DFT results

Q: What does DFT (PBEsol) give for Al4PAsSb2 (No. 156)?
A: The E_f is -0.24 eV atom⁻¹.

Task: estimate the DFT (PBE) result for the titanium tungsten oxide TiWO5 (No. 31).
Answer: mean atomic volume 13.4 Å3/atom

Task: estimate the PET-OMat-S (machine-learned potential) result for Fe (No. 225).
Answer: G_VRH 99.55 GPa, E_VRH 227.8 GPa, elastic modulus C11 166.4 GPa, elastic modulus C12 76.93 GPa, elastic modulus C44 168.6 GPa and ν (Hill average) 0.144
Measurements on Fe (phase not stated) find a Poisson's ratio of 0.285 (80 K). Measurements on Fe (α bcc, Im-3m) find a shear modulus of 82 GPa. Measurements on Fe (α, Im-3m) find a Young's modulus of 200 GPa.

Q: What does PW91 give for the W-Mo-Cu-Al compound WMoCuAl5 (No. 123) (biaxially strained by -0.8% in the (001) plane) (remark: doubtful)?
A: The DOS near E_F (about ±0.2 eV) is 0.128 states/eV per atom.

Q: What does HSE03 give for YLaCl6 (P-6) (+3% biaxial strain in the (0001) plane, other dimensions held)?
A: The calculated energy band gap is 5.19 eV.

Task: estimate the r2SCAN+rVV10 result for the bismuth ruthenium oxide BiRuO3 (No. 160).
Answer: total magnetic moment per atom 0.20 μB per atom

Q: What does WC give for Sn3Ge2SiN8 (No. 6) (biaxially strained by +2% in the (001) plane)?
A: The calculated E_g^dir is 0.923 eV.

Q: What does r2SCAN meta-GGA give for Mn2AlB2 MAB phase (Cmmm)?
A: The DOS near E_F (about ±0.2 eV) is 0.778 states/eV per atom, the spin polarization around the Fermi energy is -27.72 % and the maximum local spin moment is 2.138 Bohr magnetons.
In the lab, it shows an ordered moment of 0.71 μB (for Mn, 1.6 K, neutron powder diffraction).

Q: What does HSE06@PBE give for 6H-SiC (under biaxial strain of +2% in the (10-10) plane, other dimensions fixed)?
A: The calculated E_g^dir is 4.098 eV.
When unstrained SiC (3C, F-43m) is measured, the smallest direct gap is 6.0 eV (298 K).

Q: What does r2SCAN meta-GGA give for the cadmium mercury zinc selenide CdHgZn2Se4 (No. 156) (P3m1 configuration, 10% heteroatomic pairs) (remark: doubtful: it includes the strain energy of another functional's geometry)?
A: The energy difference ΔE with respect to the P3m1 arrangement having 20% dissimilar-atom pairs is 0.657 meV per atom.

Task: estimate the PET-OMAD-S+D3(BJ) (machine-learned potential) result for ordered MgSe0.25Te0.75 (No. 25).
Answer: G_VRH 10.18 GPa, E_VRH 28.15 GPa, ν (Hill average) 0.382, longitudinal wave speed c_L in a polycrystal 3.727 km/s, v_t (polycrystal) 1.628 km/s and θ_D from elastic constants 175.8 K

Task: estimate the WC result for SiGe2N4 (No. 160).
Answer: E_f -0.55 eV atom⁻¹